cubic magnesium silicide
functional: vdW-DF-cx
formation energy: -0.17 eV/atom
measured: formation enthalpy -67 kJ/mol, or -0.23 eV/atom

BaV₂O₆·H₂O (P2₁2₁2₁, no. 19)
functional: vdW-DF2
formation energy: -2.48 eV/atom

CsTi₃Bi₅ (P6/mmm, no. 191)
functional: vdW-DF3-opt2
formation energy: -0.33 eV/atom

inverse Heusler Fe₂CoGa
functional: rVV10
formation energy: -0.11 eV/atom